Computed values

1. Zn4PSeSCl [Pc]: DFT-HSE06 computed smallest valence-to-conduction band separation at the same k-point 2.75 eV, computed SOC-corrected band gap 2.72 eV, density ρ 4.13 g/cm³, decomposition energy (negative if stable) 19 meV atom⁻¹
2. Pt3 Te8 [R-3, no. 148], (10-10) face: DFT-r2SCAN electron work function 4.63 eV
3. Cu1 K1 O2 [Cmcm, no. 63]: DFT-HSE06 computed smallest valence-to-conduction band separation at the same k-point 3.36 eV
4. Cs1 Ga1 H3 [P-1, no. 2]: DFT-r2SCAN clamped-ion permittivity ε∞ computed with the r2SCAN functional 3.15
5. RbLiO [Pnma], (001) surface: HSE06, as a correction to r²SCAN IP (HSE06, most stable facet) 2.56 eV, HSE06 electron affinity -1.23 eV
6. Ag1 Hg3 Pd4 [P4/mmm, no. 123]: DFT-r2SCAN density ρ 13.74 g/cm³, decomposition energy (negative if stable) 11 meV atom⁻¹, cohesive energy of the solid 2.79 eV atom⁻¹, total DOS at the Fermi energy 0.28 per eV per atom
7. Cu3 Hf3 Ni1 W2 [I4mm, no. 107]: DFT-r2SCAN mean atomic volume 15.5 Å3/atom
8. Cs1 Lu1 N6 Sc2 Zr2 [P-3m1, no. 164]: DFT-PBEsol net spin moment 0.00 Bohr magnetons per atom
9. Ca1 Cs2 P2 S6 [P2₁/c, no. 14]: r²SCAN+rVV10 net spin moment 0.00 Bohr magnetons per atom
10. N3 Sr2 Ta1 [Cmcm, no. 63], (110) face: DFT-r2SCAN surface energy γ 1.02 J m⁻²
11. Sr2C2O [Pnma], (001) surface: DFT-r2SCAN NH₃ adsorption energy ΔE_ads in the molecular state from r2SCAN -0.63 eV
12. Ge4 Hf5 [Pnma, no. 62]: DFT-r2SCAN E_form -0.76 eV atom⁻¹
13. Ca2 Ge1 P4 Sn3 [C2/m, no. 12]: DFT-HSE06 computed band gap Eg 0.00 eV
14. Ge1 Te5 Zn3 [P1, no. 1]: r²SCAN+rVV10 bulk modulus 37 GPa
15. Ni5 Pd4 Zr3 [C2/m, no. 12]: DFT-r2SCAN shear modulus G 78 GPa, elastic modulus 206 GPa
16. O5 V2 [Fdd2, no. 43]: DFT-HSE06 computed band gap Eg 4.18 eV [experiment: O5 V2 (Pmmn): optical gap 2.31 eV (powder, diffuse reflectance)]
17. Cl1 H2 In2 N1 O2 [P2₁, no. 4], (100) face: r²SCAN+rVV10 semilocal ionisation potential IP = E_vac − EV 7.72 eV, electron affinity (semilocal DFT) 5.84 eV
18. Al1 Ca4 Si3 [P-1, no. 2]: DFT-r2SCAN density ρ 2.27 g/cm³, decomposition energy (negative if stable) 7 meV atom⁻¹, cohesive energy of the solid 3.79 eV atom⁻¹, total DOS at the Fermi energy 0.20 per eV per atom
19. Mn1 Sn1 [P6₃/mmc, no. 194]: DFT-r2SCAN bulk modulus 66 GPa
20. P10 Y2 Zr7 [C2/m, no. 12]: DFT-r2SCAN bulk modulus 111 GPa
21. B1 Mo1 Re2 [Cmcm, no. 63], compare: mixture: DFT (LDA) LDA equilibrium volume 12.21 Å3/atom, E_f (LDA) -0.275 eV atom⁻¹
22. CoNi2Ge4 [C2/m]: DFT-r2SCAN computed band gap Eg 0.00 eV
23. Cd3 Hg1 Te8 [R-3, no. 148]: r²SCAN+rVV10 net spin moment 0.00 Bohr magnetons per atom
24. N1 Sn2 Ti6 [Fm-3m, no. 225]: DFT-r2SCAN mean atomic volume 16.1 Å3/atom
25. Rh2 Zr1 [Pnma, no. 62], (013) face: the study of adsorption in HSE06+D4 (starting from r²SCAN's structures) OH adsorption energy (HSE06+D4) -1.48 eV
26. BIBO (BiB₃O₆): DFT-r2SCAN density ρ 4.93 g/cm³, decomposition energy (negative if stable) 12 meV atom⁻¹, cohesive energy of the solid 6.09 eV atom⁻¹ [experiment: density 5.01 g/cm³]
27. N8 Si5 Sr2 [Pnma, no. 62]: DFT-HSE06 computed smallest valence-to-conduction band separation at the same k-point 4.59 eV [experiment: N8 Si5 Sr2 (orthorhombic, Pmn21): band gap 4.68 eV (powder, diffuse reflection spectroscopy)]
28. B1 Pd6 [C2/c, no. 15]: DFT-r2SCAN E_form -0.20 eV atom⁻¹
29. As15 Cd7 Mo1 Se1 [P1, no. 1]: r²SCAN+rVV10 largest atom-resolved magnetic moment 1.93 μB, μ0M 0.00 T, lowest energy among non-FM spin configurations, referenced to FM -6 meV per magnetic atom
30. orthorhombic perovskite SmScO₃: DFT-HSE06 (remark: 4f levels left out) computed band gap Eg 6.23 eV [experiment: SmScO3 (Pnma): band gap 5.55 eV (film, ellipsometry)]
31. Ni1 O8 Re2 [P-3m1, no. 164]: r²SCAN+U density ρ 5.29 g/cm³, decomposition energy (negative if stable) -117 meV atom⁻¹
32. Hf1 Na2 O3 [C2/m, no. 12]: DD-r²SCANH with spin-orbit coupling excess of the smallest direct bandgap over the fundamental bandgap at the DD-r2SCANH level 0.00 eV